First-principles data

compound  symmetry  system  theory  remark  calculated band gap [eV]  experiment
H-type lanthanum pyrosilicate  P-1  -  DFT (LDA)  -  4.82  -
Cs3SO4H  P-43m  +2% uniaxial strain along [111]  DFT-HSE06  -  3.87  -
ZrSb  P213  -  HSE03  -  0.00  -
4H-SnS2  P63mc  -  DD-RSH-CAM  -  2.36  band gap = 2.22 eV (4-layer polytype, optical absorption)
Sn3HfS3Se5  P3m1  under biaxial strain of -1% in the (0001) plane  DFT-HSE06  -  1.14  -
Hf3ZrFe8  R3m  -  HSE12  -  0.00  -
36H-carborundum  -  under biaxial strain of +0.5% in the (0001) plane  HISS  -  3.23  unstrained SiC (6H, P63mc): band gap = 3.0 eV (300 K)
Fr3KBr4  Cmmm  ε = +3% along [010], all other strain components zero  DFT-HSE06  -  4.85  -
PtHg8  I4/mmm  -  DFT-PBEsol  -  0.00  -
zinc-blende magnesium selenide  -  +3% biaxial (001) strain at constant perpendicular cell length  DFT-HSE06  -  3.31  unstrained MgSe (zincblende, F-43m): band gap = 4.0 eV
β-stannous selenide  -  -  HSEsol  doubtful: the k-points may have missed a band edge, or a crossing of bands  0.70  SnSe (orthorhombic, Pnma): band gap = 0.9 eV
scandium oxide fluoride (ScOF)  Pmmn  -  HSE06+D3(BJ)  -  6.49  -